[r²SCAN] Rh₂NpSi₂ (I4/mmm): largest atomic magnetic moment = 3.63 Bohr magnetons, magnetic polarization J = 0.00 T, absolute spin polarisation at the Fermi level = 0.0 %, lowest energy among non-FM spin configurations, referenced to FM = -8 meV per magnetic atom
[r²SCAN] AlPtU (P-62m): largest atomic magnetic moment = 2.16 Bohr magnetons, magnetic polarization J = 0.00 T, absolute spin polarisation at the Fermi level = 0.0 %, lowest energy among non-FM spin configurations, referenced to FM = -5 meV per magnetic atom; vs observed: ordered moment = 1.18 μB (for U, 2 K, polarised neutron diffraction in 9.6 T), saturation moment per atom = 0.46 μB (magnetisation along the easy c axis)
[r²SCAN+rVV10] Pb₂Pt₂Ti₃ (I4/mmm), spin polarisation off: crystal density = 11.32 g/cc, E_coh per atom = 5.19 eV atom⁻¹, N(E_F) = 0.96 per eV per atom
[PET-MAD, on a structure that it relaxed and DFT didn't] TmPt3 (Pm-3m), (111) surface: adsorption energy of atomic oxygen with the structure optimized and evaluated by a machine-learning potential = 0.23 eV, CO adsorption energy from relaxation with a machine-learned potential = -1.88 eV, ΔE_O* − ΔE_CO* (ML potential, structure optimized with the same potential) = 2.12 eV
[PBEsol] Si: the Si(001) surface with 2 Cl and 1 O added, structure 88a0de: E − E_start = -0.47 eV
[r²SCAN] GeO₂:Al (N_Al = 10^15 cm⁻³, T_growth = 1050 °C, anion share = 1) (remark: an upper limit): log₁₀ of the concentration of compensating charges in cm⁻³ = 12
[DD-r²SCANH] LiSiBO4 (C2221): computed VBM–CBM gap = 10.8 eV
[PBE] (111) NiBaS₂ surface (P4/nmm), spin polarisation off: work function Φ = 4.0 eV
[r²SCAN] GaCuPrGe₂ (I4mm), interstitial hydrogen (remark: 4f moments left out): H binding energy (one added atom) = -0.85 eV, volume occupied by a single inserted H atom = 10.4 Å3, H-induced change in net cell magnetic moment (one atom added) = 0.00 Bohr magnetons
[r²SCAN] Pd₃Ba₅H₂ (C2/m): formation energy per atom = -0.5 eV atom⁻¹
[PBE] (001) ScCaBa₂Si₂ surface (P-4m2): surface energy σ = 0.3 J m-2
[r²SCAN+rVV10] LaB₄N₅ (P2₁): atomic volume = 11 Å3/atom
[r²SCAN+rVV10] vacancy-ordered double perovskite potassium hexachlorotitanate(IV), (210) surface: surface energy σ = 0.3 J m-2
[r²SCAN] Li₄TeO₅ (P-1): magnetization M = 0.0 μ_B/atom
[r²SCAN+rVV10] ilmenite-type TlSbO₃ (R-3): crystal density = 7.21 g/cc, energy above the convex hull of competing phases = -82 meV/atom, E_coh per atom = 4.17 eV atom⁻¹
[r²SCAN] Co2P3 (Cmc21), no spin: crystal density = 5.58 g/cc, E_coh per atom = 4.33 eV atom⁻¹, N(E_F) = 0.398 per eV per atom
[RPBE] Pt3Ru/Ru(0001), 250 °C, 100 Pa: lowest exchange energy E_ex with the second layer = 0.90 eV, activation energy for O + H = 0.71 eV
[PBE] (211) NiTh₂ surface (I4/mcm), spin polarisation off: work function Φ = 3.4 eV
[r²SCAN+rVV10] CsSn2Br4Cl (I4/mcm): atomic volume = 33 Å3/atom
[r²SCAN+rVV10, averaged at 300 K] Cd₂HgF₆ (P-3m1): direction-averaged hole mass = 4.22 m0
[r²SCAN+rVV10] ordered ThSn₀.₅Si₁.₅ (Imm2): crystal density = 8.05 g/cc, energy above the convex hull of competing phases = 117 meV/atom, E_coh per atom = 5.65 eV atom⁻¹, N(E_F) = 0.58 per eV per atom
[r²SCAN] MoB2P4 (P63/mmc): atomic volume = 14 Å3/atom
[HSE06] Li₁₂Te₅I₂ (R-3m): computed VBM–CBM gap = 3.4 eV
[r²SCAN+rVV10] VFe (Pm-3m): largest atomic magnetic moment = 2.38 Bohr magnetons, magnetic polarization J = 0.39 T, absolute spin polarisation at the Fermi level = 42 %; vs observed: ordered moment = 1.14 μB (CsCl type, ordered, for Fe, approximate, derived from sublattice moments of 80% ordered sample), saturation moment per atom = 0.49 μB (CuZn type, 0 K, ordered state)
[r²SCAN] Sc2ZrNi2 (R-3): atomic volume = 18 Å3/atom
[r²SCAN] HeTi₈Mo₄Al₄ (I4/mmm), spin polarisation off: crystal density = 5.51 g/cc, E_coh per atom = 4.52 eV atom⁻¹, N(E_F) = 0.587 per eV per atom
[r²SCAN+rVV10] Cs2ZnCl4 (P21/m): magnetization M = 0.0 μ_B/atom
[PBEsol] 4H-GaN with a thickness of 40 µm and a doping density of 2 × 10^15 cm^-3: energy relative to the constituent binaries = 3.4 meV/atom
[PBE] PtBa₂ (Fm-3m): crystal density = 6.81 g/cc, energy above the convex hull of competing phases = 4 meV/atom, E_coh per atom = 3.71 eV atom⁻¹, N(E_F) = 0.58 per eV per atom
[the study of a defect (r²SCAN+rVV10, against HSE06's band edges)] AgSmSe₂ (P-42₁m), interstitial hydrogen: defect formation enthalpy at mid-gap E_F under the growth conditions most favourable to the defect = 1.68 eV
[HSE06+D3] HfPb₂O₆ (P4₂/mnm): computed VBM–CBM gap = 2.4 eV
[PBE] (10-12) AuBa surface (P6₃/mmc): surface energy σ = 0.4 J m-2